Calculated properties

Q: What does r2SCAN+rVV10 give for KGdHgS3 (Cmcm)?
A: The volume is 25.7 Å³ per atom.

Q: What does r2SCAN meta-GGA give for Er₂HoRb₃O₆ (C2/m, #12)?
A: The volume is 16.7 Å³ per atom.

Task: estimate the r2SCAN meta-GGA result for Au₄Ba₃ (R-3, #148).
Answer: volume 30.7 Å³ per atom

Q: What does r2SCAN+rVV10 give for CHN₅O₃ (Cc, #9)?
A: The volume is 10.6 Å³ per atom.
As measured, CHN5O3 (Cc) has a volume of 11.22 Å³/atom (173 K, diffraction).

Q: What does r2SCAN+rVV10 give for TbErGeBr2 (P3m1)?
A: The volume is 28.3 Å³ per atom.

Q: What does r2SCAN meta-GGA give for SnZnRh₂ (P4/mmm, #123)?
A: The volume is 15.0 Å³ per atom.

Q: What does r2SCAN meta-GGA give for In₆Mg₆Ca (Immm, #71)?
A: The volume is 24.1 Å³ per atom.

Q: What does r2SCAN+rVV10 give for GaBa₂AsN (P2₁/m, #11)?
A: The volume is 26.0 Å³ per atom.

Q: What does r2SCAN meta-GGA give for Hf5TaC4 (C2/m)?
A: The volume is 14.4 Å³ per atom.

Task: estimate the r2SCAN meta-GGA result for HfCuAu2 (Pmmn).
Answer: volume 16.8 Å³ per atom

Task: estimate the r2SCAN+U+rVV10 result for MnP₅O₁₅ (P2₁/m, #11).
Answer: volume 13.3 Å³ per atom

Q: What does r2SCAN meta-GGA give for In₃CuMg₁₂ (P4/mmm, #123)?
A: The volume is 21.2 Å³ per atom.